Simulation summary

Experimentally, SrGeOS2 (P212121) has a band gap of 3.9 eV (298 K, UV-vis diffuse reflectance). HSE06 gives SrGeOS2 (P212121) a theoretical least direct gap of 4.39 eV.

r2SCANh predicts that NaPrTc2O6 (Pmn21) (remark: 4f levels left out) has a theoretical least direct gap of 2.40 eV.

r2SCAN predicts that EuZnAsF (P4/nmm) has a theoretical least direct gap of 0.29 eV.

HSE06 predicts that cesium tetrachlorogallate (I-4) has a theoretical least direct gap of 6.21 eV.

HSE06 predicts that CsNaAg4Te3 (P4/mmm) has a theoretical least direct gap of 1.15 eV.

r2SCANh gives Ca2(SO3)(SO4) (P-1) a theoretical least direct gap of 6.54 eV, a density of 3.07 g/cm³ and an energy above competing phases of 59 meV/atom.

HSE06 gives KCd2AlS4 (I-42m) a theoretical least direct gap of 2.34 eV.

r2SCAN+U predicts that manganese hexafluorotitanate (R-3) has a theoretical least direct gap of 2.80 eV.

r2SCAN+rVV10 predicts that Cs2VI6 (I4/mmm) has a theoretical least direct gap of 0.16 eV.

HSE06 gives Li2GeSe2S (Cmc21) a theoretical least direct gap of 2.95 eV.

Experimentally, AgF2 (alpha-AgF2, Pbca) has a band gap of 2.2 eV (ceramic, spectroscopic ellipsometry). r2SCAN+rVV10 gives AgF2 (Cmce) a theoretical least direct gap of 0.97 eV.

In experiments on Ga1.5Fe0.5O3 (alloy, C2/m), the smallest direct gap is 3.68 eV (film, doped, optical transmission). HSE06 gives FeGa3O6 (Cm) a theoretical least direct gap of 3.73 eV.

HSE06 gives CsSb2Se4 (P-1) a theoretical least direct gap of 2.08 eV.

When LiGaS2 (Pna21) is measured, the optical gap is 4.02 eV (at 80 K, from a Tauc plot of absorption, on a single crystal). HSE06 gives orthorhombic lithium thiogallate a theoretical least direct gap of 4.31 eV.

r2SCAN predicts that LiAgO2 (Cmme) has a theoretical least direct gap of 1.13 eV.

HSE06 gives KTaS3 (P63mc) a theoretical least direct gap of 0.62 eV.

HSE06 gives LaYCu6S8 (Cm) a theoretical least direct gap of 1.07 eV.

r2SCAN predicts that lithium hexafluoroaluminate (R-3) has a theoretical least direct gap of 9.45 eV.

r2SCAN predicts that LiGaTeO5 (P-1) has a theoretical least direct gap of 3.35 eV.

HSE06 predicts that gallium germanium telluride (R-3m) has a theoretical least direct gap of 0.89 eV.

HSE06 predicts that OsPS (P21/c) has a theoretical least direct gap of 2.06 eV.

As measured, LuAlO3 (perovskite, Pnma) has a density of 8.3 g/cm³ (single crystal, Ce-activated). HSE06 gives LuAP (P63/mmc) a theoretical least direct gap of 5.66 eV and a density of 7.32 g/cm³.

r2SCAN+U predicts that Pb2FeVO6 (Amm2) has a theoretical least direct gap of 2.03 eV.

Experiment gives Li2Se (fluorite, Fm-3m) a density of 2.83 g/cm³ (X-ray). HSE06 predicts that lithium selenide (Pnma) has a theoretical least direct gap of 4.14 eV, a density of 3.10 g/cm³ and an energy above competing phases of 52 meV/atom.